Calculated properties

[PBEsol] Zr2IrPdNi4Si8 (Pm): formation energy per atom = -0.59 eV per atom
[r²SCAN] tetragonal HfO2: formation energy per atom = -3.75 eV per atom; vs expt.: HfO2 (phase not stated): formation enthalpy = -1113.5 kJ/mol (298 K)
[MS2] AlAs3Ga2 (#44) (remark: doubtful: it includes the strain energy of another functional's geometry): formation energy per atom = -0.43 eV per atom
[PBE] YIn2AlO6 (R3) (remark: doubtful: it includes the strain energy of another functional's geometry): formation energy per atom = -2.33 eV per atom
[SevenNet-0 (machine-learned potential)] Sr2TiNbO6 (Fm-3m): formation energy per atom = -2.99 eV per atom
[LAK] Ge4SSnTe4 (#160) (remark: doubtful: it includes the strain energy of another functional's geometry): formation energy per atom = 0.00 eV per atom
[PBEsol] PtRh (#123): formation energy per atom = -0.02 eV per atom
[PET-OMAD-S (machine-learned potential)] GeNbScSiTe8 (#8): formation energy per atom = -0.38 eV per atom
[PET-OMAD-S (machine-learned potential)] K5AuP2 (P63/mmc): formation energy per atom = -0.38 eV per atom
[PET-MAD-S 1.6+D3(BJ) (machine-learned potential)] HfSnSe3S, sheet: formation energy per atom = -0.95 eV per atom
[PET-OMAD-S (machine-learned potential)] In3Ru (#136): formation energy per atom = -0.15 eV per atom
[r²SCAN] InGa3AsPSb2 (Cm) (remark: doubtful: it includes the strain energy of another functional's geometry): formation energy per atom = -0.30 eV per atom
[PBE+D3(BJ)] demicheleite-(I) (BiIS): formation energy per atom = -0.65 eV per atom; vs expt.: formation enthalpy = -116.3 kJ/mol (powder, 298 K, decomposition pressure measurements)
[PET-OMAD-S (machine-learned potential)] Li5Sn2 (#166): formation energy per atom = -0.43 eV per atom; vs expt.: formation enthalpy = -282 kJ/mol (δ)
[optB86b-vdW] GeLi4O6Si (#8) (remark: doubtful: it includes the strain energy of another functional's geometry): formation energy per atom = -2.39 eV per atom
[SCAN] Cd3SSeTe (#156) (remark: doubtful: it includes the strain energy of another functional's geometry): formation energy per atom = -0.61 eV per atom
[SevenNet-0+D3(BJ) (machine-learned potential)] In3GaSe2S2 (P3m1): formation energy per atom = -0.56 eV per atom
[LDA] Ge3PbSi4Sn2 (#6) (remark: doubtful: it includes the strain energy of another functional's geometry): formation energy per atom = 0.19 eV per atom
[PBE] ordered Si0.75Ge0.25O2 (#12): formation energy per atom = -2.28 eV per atom
[r²SCAN] Cd2Hg2MgSe8Zn3 (#8) (remark: doubtful: it includes the strain energy of another functional's geometry): formation energy per atom = -0.73 eV per atom
[PET-MAD-S 1.6 (machine-learned potential)] AsSbSnZn (#160): formation energy per atom = -0.15 eV per atom
[SevenNet-0 (machine-learned potential)] Cd2GeO6Si (#146): formation energy per atom = -1.73 eV per atom
[PBE] CoHfNiSi2 (#119) (remark: doubtful: it includes the strain energy of another functional's geometry): formation energy per atom = -0.71 eV per atom
[PBEsol] B2FeNi3 (#42) (remark: not the ground state): formation energy per atom = -0.31 eV per atom
[PBE] CdCoTe2 (#160) (remark: not the ground state; doubtful: it includes the strain energy of another functional's geometry): formation energy per atom = -0.02 eV per atom
[PET-OMat-S+D3(BJ) (machine-learned potential)] Cd6S3Te2Se (P31m): formation energy per atom = -0.52 eV per atom
[LAK] CaCd2P2 (#164) (remark: doubtful: it includes the strain energy of another functional's geometry): formation energy per atom = -0.69 eV per atom
[PBE] InN3ScY (#156) (remark: doubtful: it includes the strain energy of another functional's geometry): formation energy per atom = -1.26 eV per atom
[rSCAN] Al2B2GaN5 (#8) (remark: doubtful: it includes the strain energy of another functional's geometry): formation energy per atom = -1.10 eV per atom
[PET-OMat-S (machine-learned potential)] CdCu4MnS8Sn2 (#38): formation energy per atom = -0.42 eV per atom
[PBE+D3] ClF3Rb4 (#221): formation energy per atom = -2.69 eV per atom
[LDA] In2Te2S (Cm): formation energy per atom = -0.34 eV per atom